{"formula": "rhombohedral PbSnS2(10-10) surface", "sg": "R-3m", "case": "4.8 Å slab", "xc": "HSE06@PBE", "computed smallest valence-to-conduction band gap at the same k-point [eV]": 1.426}
{"formula": "rhombohedral GeSb2SeTe3", "sg": "R3m", "xc": "rev-vdW-DF2", "remark": "doubtful: the gap is so narrow that the bands may be inverted", "orientationally averaged effective hole mass (harmonic average) [m0]": 0.098}
{"formula": "tetragonal LiOH", "sg": "P4/nmm", "case": "Mn_Li, 1 of 16 replaced", "xc": "vdW-DF-cx", "remark": "doubtful: it includes the strain energy of another functional's geometry", "substitution energy [eV]": 3.98}
{"formula": "trigonal GeSSe", "sg": "P3m1", "case": "two-dimensional crystal, 2-layer stack", "xc": "hybrid DFT (HSE06)", "E_vac − E_CBM [eV]": 5.79}
{"formula": "rhombohedral CsLaS2", "sg": "R-3m", "xc": "DFT-PBEsol", "cell volume per atom [Å^3/atom]": 31.5}
{"formula": "trigonal Hf3S4Se2", "sg": "P-3m1", "case": "P_Se, 1 of 8 replaced", "xc": "DFT (LDA)", "remark": "doubtful: it includes the strain energy of another functional's geometry", "substitution energy [eV]": 1.93}
{"formula": "BiSbS3", "sg": "Cm", "xc": "PBE+D3(BJ)", "mean interlayer distance [Å]": 9.088}
{"formula": "LuScAlN3", "sg": "Imm2", "case": "(010) surface, 6.8 Å film", "xc": "DFT (r2SCAN)", "mean NN distance [Å]": 2.154, "geometric slab thickness excluding atomic radii [Å]": 4.577, "minimum atomic pair distance r_min [Å]": 2.056}
{"formula": "zinc-blende AlP", "sg": "F-43m", "xc": "PET-OMat-S (machine-learned potential)", "polycrystalline longitudinal elastic wave velocity v_l [km s⁻¹]": 7.942, "v_t (polycrystal) [km s⁻¹]": 4.541, "Debye temperature from elastic constants [K]": 545.4, "lab value": "Debye temperature = 687 K (300 K)"}
{"formula": "hexagonal Ti3Pb", "sg": "P63/mmc", "xc": "DFT (LDA)", "electronic DOS in a window of about ±0.2 eV centered on the Fermi energy [states/eV per atom]": 1.214}
{"formula": "Pd", "sg": "Fd-3m", "xc": "SevenNet-0 (machine-learned potential)", "cell volume per atom [Å^3/atom]": 15.8, "lab value": "Pd (Fm-3m): volume = 14.71 Å³/atom (diffraction)"}
{"formula": "KNO3 phase IV", "sg": "Pnma", "case": "(010) surface, 5.3 Å film", "xc": "PBE+D3(BJ)", "computed smallest valence-to-conduction band gap at the same k-point [eV]": 3.474}
{"formula": "GaAlAs2", "sg": "Pmn21", "case": "(100) surface, 12.2 Å film", "xc": "HSE06@PBE", "computed E_gap [eV]": 1.62}
{"formula": "NiS", "sg": "P-3m1", "case": "neutral Ni vacancy, 36-atom cell, S-rich", "xc": "DFT-PBE", "E_form [eV]": -0.48}
{"formula": "PtAl3", "sg": "Pm-3m", "xc": "DFT-PBE", "unit-cell parameter a [Å]": 3.930, "calculated density [g/cm^3]": 7.551, "mean NN distance [Å]": 2.779, "Pt–neighbour distance averaged over the 12 closest atoms [Å]": 2.779}
{"formula": "Si2N2O", "case": "(110) slab, slab thickness of about 9 Å", "xc": "PW91", "ionisation energy [eV]": 6.74}